Calculated properties

Ca₄GeN₄ [P2₁/c, no. 14]
functional: r2SCAN
rigidity modulus: 53 GPa
Young's modulus (Y): 134 GPa

Mn₁₃Fe₃ [Amm2, no. 38]
functional: r2SCAN
rigidity modulus: 55 GPa
Young's modulus (Y): 137 GPa

(0 1 3)-oriented TiSCl surface [Pmmn, no. 59]
functional: r2SCAN+rVV10
work function φ: 5.35 eV

Nb₂Ni₃Se₈ [Pbam, no. 55], temperature: 300, bands: hse06, carriers: electrons, doping: 19
functional: strained cells' stresses (r2SCAN)
longitudinal (P-wave) modulus fed into AMSET: 65 GPa

Ca₃CdO₄ [Imm2, no. 44]
functional: r2SCAN
ρ: 3.84 g/cc
energy relative to competing phases: 91 meV atom⁻¹
energy of cohesion: 4.98 eV atom⁻¹

WO₂F [C2/c, no. 15]
functional: PBEsol+U, on the structure from r2SCAN+U, of the electrons alone, at long wavelengths
birefringence: 0.930
refraction index: 2.365

Sr₂AuSb [Fm3̄m, no. 225]
functional: r2SCAN's bands fitted to HSE06's (with spin-orbit coupling)
HSE06+SOC band gap of the bands used: 0.70 eV

BaCdPF [P4/nmm], temperature: 300, carriers: electrons, doping: 19
functional: AMSET in r2SCAN with spin-orbit coupling
electron mobility at 300 K (AMSET): 66 cm² V⁻¹ s⁻¹
AMSET thermopower at n = 10¹⁹ cm⁻³ and T = 300 K: -168 μV/K
maximum n-type power factor at 300 K (AMSET): 5.2 μW/(cm K²)

Zn₂NiSeO₆ [R3, no. 146]
functional: r2SCAN+U
ΔEf: -1.22 eV atom⁻¹

BaCu₂Se₂ [Pnma, no. 62]
functional: r2SCAN
calculated minimum direct band gap: 0.99 eV
expt.: band gap 1.63 eV (diffuse reflectance)

(3 1 0)-oriented Nd₂Rh₃Al₉ surface [Cmcm, no. 63]
functional: PBEsol
surface energy γ: 1.72 J/m²

AgCuZnSiTe₄ [I4̄, no. 82]
functional: HSE06
highest Γ-point phonon frequency without LO–TO splitting (HSE06): 357 cm-1
HSE06 integrated intensity of the strongest infrared band: 397 km/mol per formula unit
HSE06 total integrated infrared absorption intensity per unit volume: 4.63 km/mol per Å³
strongest IR line intensity normalized to the sum of all IR intensities, calculated with HSE06: 38 %
ν (strongest IR line, HSE06): 346 cm-1

(112̄3)-oriented ordered Cd₀.₈Zn₀.₂Te surface [R3m, no. 160]
functional: r2SCAN
surface energy γ: 0.33 J/m²

(0 0 1)-oriented Mg₂GeSiN₄ surface [Pc, no. 7]
functional: r2SCAN
surface energy γ: 2.02 J/m²

BaGa2GeS6 [P1]
functional: r2SCAN with independent particles and HSE06's gap
Abbe number: 17.9
spread of the absorption onset energy E_onset between polarisations: 0.10 eV
high-frequency dielectric constant ε∞ in the independent-particle approximation: 5.30
photovoltaic efficiency limit for an absorber thickness of 500 nm: 0.0 %
α at λ = 589 nm: 0.00 per μm

RbSr₂Nb₃O₁₀ [P4/mmm, no. 123]
functional: r2SCAN
ρ: 4.93 g/cc
energy relative to competing phases: -5 meV atom⁻¹
energy of cohesion: 6.31 eV atom⁻¹

Ca₃Ga₄ [Immm, no. 71]
functional: r2SCAN
ρ: 3.83 g/cc
energy relative to competing phases: 12 meV atom⁻¹
energy of cohesion: 3.07 eV atom⁻¹
density of states at the Fermi level: 0.53 per eV per atom

Ta₂Si (ditantalum silicide) [I4/mcm, no. 140], element: Ta
functional: r2SCAN, harmonic
RMS displacement of Ta along one axis at 298 K (r2SCAN): 0.054 angstrom

Sc₂SbO [Pmmn, no. 59]
functional: r2SCAN
ΔEf: -2.17 eV atom⁻¹

YVO₄ (yttrium vanadate) [I4₁/amd, no. 141], temperature: 300, mass of: Y, mass: 45.0
functional: Boltzmann equation in PET-MAD, on a structure that the potential relaxed and DFT didn't, with Y's mass set to 45
off-diagonal share of the phonon thermal conductivity at 300 K (BTE, machine-learned force field, mass of one atomic species changed): 4.91 %
four-phonon scattering fraction for heat-carrying phonons at 300 K (BTE, MLIP, one element's mass changed): 10.6 %
mean free path above which phonons carry half of the heat at 300 K (Boltzmann transport equation, machine-learned potential, altered mass for one element): 22.9 nm
a-axis lattice thermal conductivity at 300 K (BTE, machine-learned potential, atomic mass of one element modified): 8.79 W/m-K
b-axis lattice thermal conductivity κ_lat at 300 K with mass substitution on one element (machine-learned interatomic potential, phonon BTE): 8.79 W/m-K
lattice thermal conductivity along the c axis at 300 K (BTE, machine-learning potential) with the atomic mass of one element changed: 15.17 W/m-K

Sr₃Tm₂Ge₃O₁₂ [Ia3̄d, no. 230]
functional: r2SCAN
min. mode Gruneisen parameter at Γ (wavenumbers over 50 cm⁻¹): 0.43
mode Grüneisen parameter of the highest-frequency zone-center phonon: 0.77
dω/dP of the highest-frequency Γ-point mode: 5.12 cm⁻¹ per GPa
ω_max(Γ) without LO-TO splitting: 795 cm-1
dω/dP of the highest-frequency Raman mode: 5.12 cm⁻¹ per GPa
B (hydrostatic compression): 119 GPa

(0 0 1)-oriented V₈Ni surface [I4/mmm, no. 139], nonmagnetic calculation
functional: r2SCAN
surface energy γ: 2.98 J/m²

Sr₃CoIrO₆ [R3̄c, no. 167]
functional: r2SCAN
atomic volume: 13.4 A^3/atom

SrZnV(PO₄)₂ [P1̄, no. 2]
functional: r2SCAN+U
atomic volume: 12.1 A^3/atom

MgCdTeSe [R3m]
functional: Boltzmann equation in r2SCAN+rVV10
Wigner coherence term as a fraction of the total lattice thermal conductivity at 300 K (r2SCAN, Boltzmann transport): 0.84 %
lattice thermal conductivity anisotropy ratio κ_max/κ_min at 300 K (BTE, r2SCAN): 1.25
lattice thermal conductivity along the least conductive direction at 300 K (BTE, r2SCAN): 5.61 W/m-K
mean ratio of phonon line width to phonon frequency at 300 K (DFT-BTE, r2SCAN): 1.46 %
r2SCAN BTE lattice thermal conductivity at 300 K, averaged over x, y and z: 6.55 W/m-K

BaSb₂B₂O₇ [R32, no. 155]
functional: r2SCAN, for one domain at 0 K
magnitude of the longitudinal piezoelectric coefficient d33 along c: 0.0 pC/N

ordered Mg₀.₂₅Hg₀.₇₅Se [I4̄2m, no. 121]
functional: r2SCAN+rVV10
ρ: 6.93 g/cc
energy relative to competing phases: 36 meV atom⁻¹
energy of cohesion: 2.38 eV atom⁻¹

Pa2Pd2Sn [P4/mbm]
functional: r2SCAN
atomic volume: 22.1 A^3/atom

Ni₂V₂O₇ (nickel(II) pyrovanadate) [P2₁/c, no. 14]
functional: r2SCAN+U, Reuss's bound at 300 K
KR (300 K, r2SCAN+U): 112.5 GPa

Zn₃SeS₂ [Cc, no. 9]
functional: Boltzmann equation in r2SCAN
lattice thermal conductivity anisotropy ratio κ_max/κ_min at 300 K (BTE, r2SCAN): 1.17
lattice thermal conductivity along the least conductive direction at 300 K (BTE, r2SCAN): 16.52 W/m-K
mean ratio of phonon line width to phonon frequency at 300 K (DFT-BTE, r2SCAN): 1.48 %
orientationally averaged κ_lat at 300 K from r2SCAN: 17.9 W/m-K

Y₁₁Mg₉Ni₄ [Cmmm, no. 65]
functional: r2SCAN
r²SCAN fraction of the positive part of CTE(300 K) compensated by modes with γi < 0: 0.00 %
direction-averaged CLTE at 300 K (full QHA with r2SCAN): 14.2 ppm/°C

ZnAl₂O₄ (zinc aluminate) [R3̄, no. 148]
functional: r2SCAN0
calculated minimum direct band gap: 6.59 eV
ρ: 3.65 g/cc
energy relative to competing phases: 74 meV atom⁻¹
expt.: ZnAl2O4 (spinel, Fd-3m): density 4.58 g/cm³